Simulation summary

LiSr4Mg (I422), -1.5% biaxial strain in the (100) plane by optB88-vdW => density of states within about 0.2 eV of the Fermi energy 1.010 states/eV per atom
Ca$_{2}$HfZrO$_{6}$ (P4/mmm) by SevenNet-0 (machine-learned potential) => volume 14 A^3/atom
thortveitite-type Lu$_{2}$Si$_{2}$O$_{7}$ by PBE+D3 => calculated minimum direct band gap 4.902 eV; vs measured: optical gap 7.15 eV (10 K, exciton peak in synchrotron VUV luminescence excitation)
AgIn$_{4}$AuSn$_{4}$ (C2), +2.4% biaxial strain in (010), no Poisson relaxation by DFT (PBEsol) (remark: doubtful) => density of states within about 0.2 eV of the Fermi energy 0.479 states/eV per atom, strain energy E$_{s}$ 10.16 meV/atom
Al$_{2}$PCl (R$\bar{3}$m), cell parameters taken from In$_{2}$PCl by r2SCAN meta-GGA => calculated energy gap 0.0 eV
ordered Sn$_{0.1}$Ge$_{0.1}$Si$_{0.8}$ (R3m), -0.75% biaxial strain parallel to (0001) by DFT (PBE) => a-axis length 3.934 Å, lattice parameter c 48.85 Å, density 3.165 g/cm3, mean distance to the closest neighbouring atom 2.388 Å, shortest center-to-vertex distance in the Sn coordination polyhedron 2.513 Å, maximum distance from Sn to its first-shell neighbors 2.613 Å
Co$_{2}$AgAl (P$\bar{6}$m2) by optB88-vdW => density of states within about 0.2 eV of the Fermi energy 1.238 states/eV per atom, Fermi velocity averaged over the Fermi surface 2.163 10⁵ m/s, spin polarization near E$_{F}$ -49.53 %, highest spin magnetic moment among all atomic sites 0.882 μB
VWO5 (I4mm), at 9 GPa by DFT (PBE) => density of states within about 0.2 eV of the Fermi energy 0.300 states/eV per atom
BaSiO3 (Amm2), -2% biaxial strain in the (001) plane by RPBE => volume 14 A^3/atom
Zn$_{2}$NBr (Pnma), +2.4% biaxial strain parallel to (100) by DFT (PBE) => strain energy E$_{s}$ 6.055 meV/atom, average in-plane stress (tensile positive) 2.129 GPa
BaPbZr$_{2}$O$_{6}$ (Amm2), at 6 GPa by SCAN => hole conductivity effective mass (directional harmonic mean) 1.619 m₀
Ba3SrO4 (Pm-3m) by PBE0@PBE => calculated energy gap 4.4 eV
MnFe$_{2}$Co$_{2}$Ni$_{7}$ (Pmmm), -3% biaxial strain parallel to (001) by DFT (PBE) => density of states within about 0.4 eV of the Fermi energy 0.896 states/eV per atom, spin polarization near E$_{F}$ -36.70 %, highest spin magnetic moment among all atomic sites 3.129 μB, strain energy E$_{s}$ 16.36 meV/atom, average in-plane stress (tensile positive) -8.463 GPa
Na8Fe5O10 (Cm) by r2SCAN meta-GGA => highest spin magnetic moment among all atomic sites 3.600 μB
half-Heusler MnPtSn, at 3 GPa by DFT (PBEsol) => net spin moment 1.1 μB per atom; vs measured: MnPtSn (F-43m) at ambient pressure: saturation moment per atom 1.17 μB (ground state)
Ba$_{2}$LaSbO$_{6}$ (R$\bar{3}$), +2% biaxial strain in (0001), no Poisson relaxation by DFT (PBE) (remark: doubtful) => CBM effective mass 0.52 m₀
Sb$_{2}$S$_{3}$, 2D slab, uniaxially strained by +0.8% along a shortest lattice vector by DFT (PBE) => CBM depth below vacuum 5.2 eV
Zn8S5Se3 (P3m1), -1% biaxial strain in the (0001) plane by r2SCAN meta-GGA => volume 20 A^3/atom
AgZn (R$\bar{3}$m) by DFT-LDA => density of states within about 0.2 eV of the Fermi energy 0.281 states/eV per atom, Fermi velocity averaged over the Fermi surface 11.58 10⁵ m/s, energy relative to the CsCl-type phase 21.42 meV/atom
beta-NaFeO2-type MgSiN$_{2}$, +2% biaxial strain in (010), no Poisson relaxation by r2SCAN meta-GGA => CBM effective mass 0.35 m₀
Al$_{2}$GaP$_{3}$ (Cc), +1.5% biaxial strain parallel to (001) by PET-MAD-S 1.6 (machine-learned potential) => volume 21 A^3/atom
CsCeO$_{2}$ (P4/mmm) by MACE-MPA-0 (machine-learned potential) (remark: doubtful: it relaxed to a cell whose proportions differ from the given one's by over 8%; without LO-TO splitting) => highest optical phonon frequency at Γ 325 cm^-1
ThMn$_{2}$ (P6$_{3}$/mmc), NSP calculation by DFT (PBEsol) => density of states within about 0.4 eV of the Fermi energy 1.862 states/eV per atom, total energy relative to the ferromagnetically initialized calculation 95.54 meV per Mn atom
NiWMo$_{2}$ (Cmm2), +0.8% axial strain in the [100] direction by PET-OMAD-S (machine-learned potential) => volume 14 A^3/atom
LaAlO$_{3}$ (I4/mcm) by PBEsol+D3 (remark: doubtful: it includes the strain energy of another functional's geometry) => formation energy -3.7 eV/atom; vs measured: LaAlO3 (perovskite, R-3c): formation enthalpy -1801.6 kJ/mol (298 K)
Au$_{2}$Ag$_{3}$In$_{5}$Bi$_{2}$ (Cm) by optB88-vdW (remark: doubtful: it includes the strain energy of another functional's geometry) => formation energy 0.1 eV/atom
ordered GaP$_{0.8}$Sb$_{0.2}$ (Imm2) by DFT (PBE) => a-axis length 3.992 Å, cell length b 19.97 Å, lattice parameter c 5.634 Å, density 4.395 g/cm3, mean distance to the closest neighbouring atom 2.410 Å
Si$_{2}$GeO$_{6}$ (C2), +1.5% biaxial strain parallel to (001) by DFT (PBEsol) => a-axis length 8.788 Å, cell length b 4.998 Å, lattice parameter c 5.490 Å, density 3.096 g/cm3, mean distance to the closest neighbouring atom 1.650 Å, ε$_{⊥}$ (normal to the (001) plane) -0.572 %
Ba$_{2}$FeNbO$_{6}$ (Amm2) by CHGNet 0.3.0 (machine-learned potential) (remark: without LO-TO splitting) => highest optical phonon frequency at Γ 648 cm^-1
LiCd$_{3}$ (Pm$\bar{3}$m) by PET-OMat-S (machine-learned potential) => Hill shear modulus 6.80 GPa, Hill-averaged Young's modulus 19.18 GPa, elastic stiffness constant C$_{11}$ 36.70 GPa, elastic stiffness constant C$_{12}$ 35.02 GPa, elastic stiffness constant C$_{44}$ 18.83 GPa, ν (Hill average) 0.410
Zr$_{2}$VTiSe$_{8}$, 2D slab by DFT (PBEsol) => work function φ 5.4 eV
KLiHI (P4mm), +3% biaxial strain in the (100) plane, other dimensions held by GW (G0W0 from PBE) => calculated energy gap 5.5 eV